Ti2SnS5Te [P1] by DFT (LDA) => average volume per atom 20.8 Å3/atom
Au2Al2Se3S [P1] by DFT-r2SCAN => formation enthalpy -0.66 eV per atom
CdIn2S4 [P-42m] by DFT-r2SCAN => formation enthalpy -0.79 eV per atom
HfZrTiTe6 [P3m1] by DFT (LDA) => D(E) averaged from about 0.2 eV below to about 0.2 eV above EF 0.417 states/eV per atom
Mg2RuGa3 [R-3m] by DFT-r2SCAN => D(E) averaged from about 0.2 eV below to about 0.2 eV above EF 0.366 states/eV per atom
ordered Si0.125Ge0.875 [P-4m2], -2% [110] uniaxial strain by DFT-PBEsol (remark: without LO-TO splitting) => highest phonon wavenumber at q = 0 (without LO–TO splitting) 388 cm-1
Ag2ZnPbS2Te2 [Fmm2] by PET-OMAD-S (machine-learned potential) => Voigt–Reuss–Hill shear modulus 11.12 GPa, Young's modulus E in the Hill approximation 30.77 GPa, Poisson's ratio (Hill) 0.384, longitudinal sound velocity vl (polycrystalline) 3.069 km s⁻¹, shear sound speed (polycrystalline) 1.332 km s⁻¹, ΘD (elastic) 149.8 K
InAl3Sb2P2 [P3m1], +0.5% [1-100] uniaxial strain by revTPSS => strain energy per atom 0.143 meV/atom, applied uniaxial stress (σ > 0 for tension) 0.428 GPa
K3HF2 [P-3m1] by AFQMC => E_coh 3.154 eV per atom
SnTiO3 [P21/m] by TASK => directionally averaged hole effective mass (harmonic mean) 1.303 mₑ
V6Mo3MnCr2 [Cmmm], +2.4% [010] uniaxial strain by WC => theoretical band-gap energy 0.00 eV
CsGaH2 [Cmcm] by DFT-PBEsol => average volume per atom 21.5 Å3/atom
Y2ScAg3O6 [C2/m] by DFT-r2SCAN => average high-frequency dielectric constant 4.858, directionally averaged long-wavelength refractive index 2.204
Be2Zn2TeSe3 [Pm], -1% (100) biaxial strain by r²SCAN+SOC => average volume per atom 20.9 Å3/atom
PdMg5 [P-62m] by DFT-r2SCAN => average volume per atom 19.4 Å3/atom
KCuI2 [I-42d] by DFT-HSE06 => crystallographic density Dx 3.964 g/cm3, average nearest-neighbor distance 2.871 Å, lattice constant a 7.915 Å, cell length c 9.532 Å, mean bond length between the I site and its 2 nearest neighbours 2.657 Å
Sc2CoIn [P4/mmm] by HISS (remark: without LO-TO splitting) => highest phonon wavenumber at q = 0 (without LO–TO splitting) 270 cm-1
MgNi2AsP [Fmm2] by DFT-PBEsol => crystallographic density Dx 5.824 g/cm3, average nearest-neighbor distance 2.371 Å, mean interatomic distance between phosphorus and its 5 nearest neighbouring atoms 2.232 Å, mean interatomic distance between arsenic and its 5 nearest neighbouring atoms 2.328 Å
MgCd2Zn2O5 [R3m], +1% (10-10) biaxial strain by DFT-HSE06 => strain perpendicular to the (10-10) plane -1.121 %
GaAl2P2As [P3m1] by PBEsol+D3(BJ) => theoretical band-gap energy 1.24 eV
LaIrAl5 [P4/mmm] by PET-OMAD-S (machine-learned potential) => Voigt–Reuss–Hill shear modulus 62.38 GPa, Young's modulus E in the Hill approximation 153.7 GPa, elastic stiffness coefficient c11 185.3 GPa, elastic stiffness coefficient c12 43.10 GPa, elastic stiffness coefficient c13 52.21 GPa, elastic stiffness coefficient c33 196.9 GPa
NiC2N2S2 [P-1] by MS1 => theoretical band-gap energy 1.72 eV; vs experimental value: NiC2N2S2 (C2/m): band gap = 2.5 eV (powder, diffuse reflectance)
In2S2Se [I41md] by DFT-r2SCAN => crystallographic density Dx 3.961 g/cm3, average nearest-neighbor distance 2.489 Å, lattice constant a 7.402 Å, cell length c 11.41 Å, mean interatomic distance between selenium and its 2 nearest neighbouring atoms 2.531 Å
Ag2Ru5 [I4/mmm] by DFT-r2SCAN => minimum optical phonon frequency ω_min at the Γ point (imaginary modes negative) 70.56 cm-1